First-principles data

D022 titanium trialuminide (space group #139) by PBEsol+SOC -> DOS within ~0.2 eV of EF 0.437 states/eV per atom
SrPdCuGe2 (strontium palladium copper germanide) (space group #119) by DFT (LDA) -> DOS within ~0.2 eV of EF 0.469 states/eV per atom
MgSrRh4 intermetallic (space group #216) by hybrid DFT (HSE06) -> computed energy band gap 0.00 eV
ScTa2Ga4 intermetallic (space group #139) by MACE-MPA-0 (machine-learned potential) -> E_form -0.35 eV per atom
Ti5Pd (space group Cmmm) by MACE-MPA-0 (machine-learned potential) -> volume per atom 16.5 A^3/atom
ZrW5N6 (zirconium tungsten nitride) (space group #164) by PET-OMAD-S (machine-learned potential) (remark: doubtful: the cell is unstable against strain in DFT) -> C11 291.6 GPa, C12 301.8 GPa, C13 220.8 GPa, C33 395.2 GPa, C44 138.0 GPa
galena (lead sulfide), under uniaxial strain of +0.5% in the [110] direction by hybrid DFT (HSE06) (remark: without LO-TO splitting) -> top zone-centre optical mode 38 cm⁻¹; vs lab value: unstrained PbS (Fm-3m): highest zone-centre phonon 65.04 cm⁻¹ (300 K, zone-centre TO phonon)
Co2SnGe2 (space group P-3m1), on the lattice of Co2GaGe2 by DFT (r2SCAN) -> DOS within ~0.2 eV of EF 0.394 states/eV per atom, directionally averaged bare plasma frequency 3.335 eV, intraband plasma energy for polarisation parallel to the basal plane 3.477 eV, c-axis Drude plasma frequency 3.031 eV, ⟨ρλ⟩ (orientational average) 19.44 10⁻¹⁶ Ω m², (ρλ)_ab 18.72 10⁻¹⁶ Ω m²